DFT results

- orthorhombic Sr$_2$Fe$_3$O$_3$Se$_2$ in Pbam, neutral vacant Se site, Se-rich conditions: DFT (r2SCAN) defect formation enthalpy ΔH$_f$ 3.66 eV
- B-Ta$_2$O$_5$, Cu interstitial: DD-RSH-CAM (remark: further charges may be stable) E(3+/2+) - E$_{VBM}$ 1.09 eV, E$_{CBM}$ - E(3+/2+) 4.62 eV, E(2+/+) - E$_{VBM}$ 4.23 eV, E$_{CBM}$ - E(2+/+) 1.48 eV, E(+/0) - E$_{VBM}$ 5.68 eV, E$_{CBM}$ - E(+/0) 0.03 eV
- rhombohedral ordered Hg$_{0.25}$Cd$_{0.75}$Cl$_2$ in R$\bar{3}$m, vacant Cl site, Wyck. 18h, x/a = 0.16, y/b = 0.84, z/c = 0.58, μ$_i$ fixed by equilibrium with the decomposition phases: r2SCAN+rVV10 with HSE06 band edges formation energy with the Fermi level at midgap 1.08 eV
- GeTa2O6 in Cc, Ta on Ge's site, in the growth that favours it most: r2SCAN with HSE06 band edges formation energy with the Fermi level at midgap 2.98 eV
- cubic Na$_3$SbO$_3$ in I$\bar{4}$3m, H interstitial: r2SCAN with HSE06 band edges emission FWHM at 300 K for hole capture in charge state 0 0.68 eV
- YIrIn5 in P4/mmm, (100) surface, ending in half a plane of In over YIrIn2: DFT (r2SCAN) γ$_{surf}$ 0.98 J/m²
- monoclinic Hf$_2$RhIrAs$_2$ in Pm, O-on-As substitution, Wyckoff position 1a at (0.88, 0, 0.63), chemical potentials most favourable to the defect: r2SCAN with HSE06 band edges (remark: further charges may be stable) charge-state 0 formation energy (E$_F$ at the VB maximum) 5.50 eV, charge-state -1 formation energy (E$_F$ at the VB maximum) 5.62 eV
- tetragonal ordered Mg$_{0.5}$Hg$_{0.5}$Te in I$\bar{4}$2d, Li-on-Hg substitution: r2SCAN+rVV10 with HSE06 band edges (remark: further charges may be stable) E(0/−) - E$_{VBM}$ 0.08 eV, E$_{CBM}$ - E(0/−) 1.56 eV
- tetragonal AgMg$_2$AlTe$_4$ in I$\bar{4}$2m, Li-on-Mg substitution, at the chemical potential limit most favorable to the defect: r2SCAN+rVV10 with HSE06 band edges (remark: further charges may be stable) charge-state 0 formation energy (E$_F$ at the VB maximum) 0.86 eV, charge-state -1 formation energy (E$_F$ at the VB maximum) 1.34 eV
- orthorhombic Ba$_3$GeO in Pnma, (010)-oriented surface, top layer half a plane of Ba, then O and, on the other side, top layer half a plane of Ba, then BaGe: r2SCAN+rVV10 average surface formation energy 0.81 J/m², directionally averaged mean tensile surface stress f 0.3 N/m
- orthorhombic Co$_2$Si in Pnma, dilute Ba solute: DFT (r2SCAN) (remark: it replaces Si; with a chemical potential of -0.96 eV for the replaced atom) heat of solution ΔH$_{sol}$ from the pure element 6.68 eV
- Y3MoO6 in R-3: r2SCAN+U V/N 14.2 A^3/atom
- tetragonal RbNbO$_3$ in P4mm, vacant O site, multiplicity 2, Wyckoff letter c, fractional position 0.5, 0, 0.6: hybrid DFT (HSE06) (remark: further charges may be stable) E(2+/+) - E$_{VBM}$ 3.01 eV, E$_{CBM}$ - E(2+/+) 0.06 eV
- tetragonal HfCuSi$_2$ in P4/nmm, neutral vacant Cu site, Cu-rich conditions: DFT (r2SCAN) defect formation enthalpy ΔH$_f$ 1.37 eV
- triclinic Cu$_6$As$_4$S$_9$ in P1, native S interstitial: r2SCAN with HSE06 band edges (remark: further charges may be stable) E(0/2−) - E$_{VBM}$ 0.77 eV, E$_{CBM}$ - E(0/2−) 0.34 eV
- ScTiRu2 in Fm-3m, (110) surface, ending in ScTiRu2 over ScTiRu2: DFT (r2SCAN) work function φ 4.19 eV
- orthorhombic Y$_2$Cu$_2$O$_5$ in Pnma: DFT (r2SCAN) enthalpy of formation -2.45 eV atom⁻¹; vs measured: Y2Cu2O5 (Pna21): formation enthalpy = -2210 kJ/mol (powder, 298.15 K)
- triclinic SrZnSn(PO$_4$)$_2$ in P$\bar{1}$, Sb-on-Sn substitution, at the chemical potential limit most favorable to the defect: r2SCAN with HSE06 band edges (remark: further charges may be stable) charge-state +1 formation energy (E$_F$ at the VB maximum) -0.91 eV, charge-state 0 formation energy (E$_F$ at the VB maximum) 2.05 eV, charge-state -1 formation energy (E$_F$ at the VB maximum) 4.75 eV
- rhombohedral RbYS$_2$ in R$\bar{3}$m, native Rb interstitial: DD-RSH-CAM E(+/0) - E$_{VBM}$ 4.00 eV, E$_{CBM}$ - E(+/0) 0.07 eV
- beta-Ga2O3 in C2/m, Co on Ga's site, site 4i at 0.34 0 0.19: r2SCAN with HSE06 band edges number of unpaired electrons per defect of charge +1 1, number of unpaired electrons per defect of charge 0 0.00, number of unpaired electrons per defect of charge -1 3
- orthorhombic Na$_2$AuSb in Cmcm, vacant Na site: r2SCAN+rVV10 with HSE06 band edges E(0/−) - E$_{VBM}$ 0.01 eV, E$_{CBM}$ - E(0/−) 0.65 eV
- tetragonal ZrSnBi in P4/nmm, (001)-oriented surface, top layer Bi, then Zr: r2SCAN+rVV10 shift of the outer Bi atoms toward the vacuum, relative to the slab midplane -0.14 Å
- 2H-WS2 in P63/mmc, Al on W's site, in the growth that favours it most: r2SCAN+rVV10 with HSE06 band edges (remark: further charges may be stable) charge-state +1 formation energy (E$_F$ at the VB maximum) 3.69 eV, charge-state 0 formation energy (E$_F$ at the VB maximum) 3.35 eV, charge-state -1 formation energy (E$_F$ at the VB maximum) 3.73 eV
- 4H-SiC in P63mc, Al on Si's site next to a vacancy of C: DFT (r2SCAN) E(+/0) - E$_{VBM}$ 1.56 eV, E(0/−) - E$_{VBM}$ 2.09 eV, E(−/2−) - E$_{VBM}$ 2.56 eV
- triclinic Sc$_{11}$Nb$_3$O$_{24}$ in P1, Mg-on-Sc substitution, Wyckoff site 1a, x = 0.3, y = 0.64, z = 0.83: hybrid DFT (HSE06) E(+/−) - E$_{VBM}$ 0.94 eV, E$_{CBM}$ - E(+/−) 3.58 eV
- rhombohedral Sb$_2$Se$_3$, (0001)-oriented surface, top layer Se, then Sb: r2SCAN+rVV10 cleavage energy E$_{cl}$ 20.1 meV/Å², tensile surface stress τ averaged over in-plane directions 0.2 N/m
- α-SnO in P4/nmm, dilute Y-on-Sn substitution: r2SCAN+rVV10 solution enthalpy at the solid solubility limit 2.29 eV, change in volume on solute incorporation -4.9 Å³ per solute atom, strongest impurity–vacancy binding energy (vacancy on a neighbouring site) 0.65 eV
- zinc-blende Si$_{0.5}$Ge$_{0.5}$, defect pair of a Sn-on-Ge substitution and the H interstitial, ordered mixed crystal: hybrid DFT (HSE06) (remark: Sn_Ge–H_i(+1) can rearrange into a lower defect; Sn_Ge(0) can rearrange into a lower defect) E$_b$ ((Sn$_\text{Ge}$–H$_\text{i}$)$^{+}$ from Sn$_\text{Ge}^{0}$ + H$_\text{i}^{+}$, positive means attraction) 0.02 eV
- Sr4(CN2)N2 in Pnma, (100) surface, ending in Sr over N, N and Sr, from the bulk band edges: hybrid DFT (HSE06) (remark: The ionisation energy lies outside the usual range, so it may be wrong) VBM depth below vacuum 1.96 eV
- HfSiO4 in I41/amd, Al on Si's site next to Ti on Hf's site: PBE0 E(2+/+) - E$_{VBM}$ 0.48 eV, E(+/0) - E$_{VBM}$ 0.68 eV, E(0/−) - E$_{VBM}$ 1.09 eV, E(−/2−) - E$_{VBM}$ 4.72 eV, E(2−/3−) - E$_{VBM}$ 7.17 eV
- orthorhombic CrB, (111)-oriented surface, top layer B, then Cr: DFT (r2SCAN) shift of the outer B atoms toward the vacuum, relative to the slab midplane -0.02 Å
- hexagonal Ni$_2$Si in P$\bar{6}$2m, (11$\bar{2}$0)-oriented surface, top layer Ni, then 2 Ni and, on the other side, top layer 2 Ni, then 3 Si: DFT (r2SCAN) average surface formation energy 2.39 J/m², directionally averaged mean tensile surface stress f 3.2 N/m